Sc6ZnBi2 (P-62m), (10-10) surface, film thickness 6.7 Å; DFT-HSE06; calculated energy band gap 0.0 eV
Al2AsSb (Cm), Se substituting for Sb (site 1 of 3), 1 in 8; DFT-r2SCAN; substitution energy E_sub -1.4 eV
Zr2V3Cr (R-3m), Ta(V) center, 1 of 12 replaced; rVV10 (remark: doubtful: it includes the strain energy of another functional's geometry); substitution energy E_sub 0.1 eV
TiRuRhZn, (110)-oriented film, approximately 9 Å thick, with Ir on the outermost Rh sites; DFT-r2SCAN; electron work function 4.7 eV
Rb2TeCl6 (I4/m), (101) surface, film thickness 5.9 Å; WC (remark: doubtful: it includes the strain energy of another functional's geometry); γ_surf 0.0 J/m2
LaPdGaAl (R3m), Ge(Ga) center, 1 of 8 replaced; DFT-PBEsol; substitution energy E_sub -0.4 eV
Hf2TiMoN2 (Amm2), B(N) center (next to 4 Hf, 1 Mo and 1 Ti), 1 of 8 replaced; SevenNet-0 (machine-learned potential); substitution energy E_sub 2.3 eV
Ta4Nb4AsP7 (Cm), Hf(Ta) center (site 2 of 4), 1 of 8 replaced; DFT-r2SCAN; substitution energy E_sub -0.3 eV
Ni3Au5 (Cmmm), Pd(Au) center (site 1 of 3), 1 of 20 replaced; DFT-PBEsol; substitution energy E_sub -0.2 eV
Ga2Se5 (C2/m); r²SCAN+D4; ΔE_f -0.5 eV atom⁻¹
NiAl (I4_1/amd), Cu(Ni) center, 1 of 18 replaced; DFT-r2SCAN; lattice constant a 3.481 angstrom; lattice constant c 7.877 angstrom; average distance from the impurity site to the 12 nearest atoms 2.588 angstrom; volume change per atom 0.468 %
InSe3 (P1); rVV10; bulk modulus K 22 GPa
TiSi7C8 (Cm), neutral Vac(C) center (site 1 of 8), 32-atom cell, μ_i = μ_i(pure element); DFT-r2SCAN; E_f 4.6 eV
NaAlPO4F (C2/c); DFT-HSE06; calculated widest band gap in the vicinity of the Fermi level 7.688 eV; calculated ε(lowest unoccupied) − ε(highest occupied) 7.688 eV
Mg3ZnAg2F10 (Cm); DFT-PBEsol; static dielectric constant 7
theta-TaN, As(N) center, 1 of 18 replaced; DFT-PBEsol; substitution energy E_sub 5.3 eV
TaVO5 (Pnma), Ru(V) center, 1 of 4 replaced; GW (G0W0 from r²SCAN) (remark: doubtful); calculated widest band gap in the vicinity of the Fermi level 1.097 eV
Rb2Tl4TaNbSe8 (P-42m); DFT-r2SCAN; strong-absorption onset (α = 10 μm⁻¹) 2.700 eV; optical reflectivity at a wavelength of 589 nm 24.32 %; real refractive index (589 nm) 2.946; Im(ñ) at 589 nm 0.000; real refractive index (193 nm) 1.351; Im(ñ) at 193 nm 1.696
La2AgP2O (C2/m), (110) surface, film thickness 8.0 Å; HISS+SOC; ionization potential (IP) 3.6 eV
InGaAlP3 (Cmc21); HISS (remark: doubtful); electron effective mass m* 0.33 mₑ
ScRhAu2 (I4/mmm), (100) surface, film thickness 9.7 Å; DFT (LDA); electronic DOS in a window of about ±0.2 eV centered on the Fermi energy 0.562 states/eV per atom
Sc4FeTe (C2/c); DFT-r2SCAN; mean atomic volume 22 Å³/atom
corundum-type In2O3 (R-3c); DFT-PBEsol; mean atomic volume 13 Å³/atom; vs experiment: volume 12.61 Å³/atom (diffraction)
rhombohedral Ni3C, Si(C) center, 1 of 8 replaced; DFT-PBEsol; electronic DOS in a window of about ±0.4 eV centered on the Fermi energy 0.611 states/eV per atom